Calculated properties

[DFT-PBEsol] ZrHf3O8 (No. 21), +2% equibiaxial strain in (010): a = 5.741 Å, lattice parameter b = 10.26 Å, c = 5.741 Å, ρ_calc = 7.411 g/cc, avg. NN distance r_NN = 2.077 Å, shortest O–neighbor distance in the first coordination shell = 2.073 Å
[DFT-PBE] KBBF (KBe2BO3F2), -2.25% equibiaxial strain in (0001): a = 4.358 Å, c = 19.97 Å, ρ_calc = 2.334 g/cc, avg. NN distance r_NN = 1.604 Å, shortest Be–neighbor distance in the first coordination shell = 1.550 Å, longest Be–X distance (X = first-shell neighbor) = 1.616 Å; vs experiment: unstrained KBe2BO3F2 (R32): a = 4.427, c = 18.744 Å, density = 2.4 g/cm³ (single crystal)
[RPBE] WMoSe2Te2 (No. 156), -0.75% strain applied along the [11-20] axis: direction-averaged hole mass m_h (harmonic mean) = 1.202 m0
[WC] Li2AgHF2 (No. 164), -3% equibiaxial strain in (0001): atomic volume = 9.7 Å3/atom
[DFT-r2SCAN] wurtzite indium(III) arsenide, ε_biax = +1% in the (0001) plane, all other strains zero (remark: doubtful: the gap is so narrow that the bands may be crossed or inverted): calculated min. direct gap = 0.053 eV; vs experiment: InAs (wurtzite, P63mc): band gap = 0.44 eV (nanostructure, 300 K, polarized photocurrent spectroscopy)
[DFT (LDA)] zirconium(IV) sulfide, nanosheet (remark: without LO-TO splitting): highest Γ-point phonon frequency = 349 1/cm
[PET-OMat-S (machine-learned potential)] Mg8S3Se3Te2 (No. 156): C44 = 13.42 GPa
[LDA (VWN)] MnIr2Au (No. 25), at the lattice parameters of MnCo2Au: magnetization M = 0.79 μB/atom
[DFT-HSE06] HfTi2VO8 (No. 3), +0.8% equibiaxial strain in (010): magnetization M = 0.08 μB/atom
[DFT-PBE] PtCoPd (I4mm), on the lattice of FeCoPd: electronic DOS in a window of about ±0.2 eV centered on the Fermi energy = 1.203 states/eV per atom, average v_F = 2.974 10⁵ m/s, degree of spin polarisation around E_F = -59.00 %, maximum atom-resolved spin moment = 1.968 μ_B
[DFT (LDA)] fct iron platinum, +1% equibiaxial strain in (001): calculated bandgap energy = 0.00 eV
[DFT-PBEsol] AlGa2N3 (Imm2), +0.5% biaxial strain in the (001) plane: ε_s = 9.8
[DFT-PBE] Li2H2OS (No. 6): atomic volume = 11.4 Å3/atom
[PET-OMat-S+D3(BJ) (machine-learned potential)] 3R-molybdenum disulphide, +2.4% strain applied along the [11-20] axis (remark: without LO-TO splitting): highest Γ-point phonon frequency = 449 1/cm; vs experiment: unstrained MoS2 (P63/mmc): highest zone-centre phonon = 470 cm⁻¹ (300 K, infrared reflectivity)
[PBE+D3(BJ)] GaAlNP (No. 156), +1.6% equibiaxial strain in (0001): strain-induced change in total energy = 5.432 meV/atom, mean biaxial stress (tension positive) = 3.549 GPa
[MACE-MPA-0 (machine-learned potential)] Sr4WFe3O12 (No. 123): lowest zone-centre optic mode frequency (negative when imaginary) = -135.7 1/cm
[DFT (LDA)] Sr3HfTi2O9 (No. 164), +3% equibiaxial strain in (0001): calculated bandgap energy = 1.92 eV
[PBE+D3(BJ)] W4Se5Te3 (No. 156), -0.75% strain applied along the [1-100] axis: atomic volume = 21.3 Å3/atom
[DFT-r2SCAN] silver copper sulfide (No. 63), +2.4% strain applied along the [100] axis: a = 4.031 Å, lattice parameter b = 6.667 Å, c = 8.190 Å, ρ_calc = 6.139 g/cc, avg. NN distance r_NN = 2.322 Å, shortest Cu–neighbor distance in the first coordination shell = 2.265 Å; vs experiment: AgCuS (Cmcm): a = 4.06, b = 6.66, c = 7.99 Å (diffraction, on the paper's own axes); unstrained AgCuS (stromeyerite, Cmcm): density = 6.26 g/cm³ (from X-ray cell)
[DFT-PBEsol] RhCoPt2 (No. 12), -2% strain applied along the [001] axis: magnetization M = 0.72 μB/atom
[DFT (LDA)] orthorhombic TiNiSi (Pnma): electronic DOS in a window of about ±0.4 eV centered on the Fermi energy = 0.536 states/eV per atom
[DFT-PBEsol] In4PSb3 (No. 156), +1.6% equibiaxial strain in (0001): a = 4.559 Å, c = 14.65 Å, ρ_calc = 5.386 g/cc, avg. NN distance r_NN = 2.736 Å, shortest P–neighbor distance in the first coordination shell = 2.566 Å, longest P–X distance (X = first-shell neighbor) = 2.713 Å
[DFT-PBE] LaYAl2O6 (P4/mmm): atomic volume = 10.7 Å3/atom
[DFT-r2SCAN] Cd3SeTe2 (No. 44), -1.5% equibiaxial strain in (010): atomic volume = 32.5 Å3/atom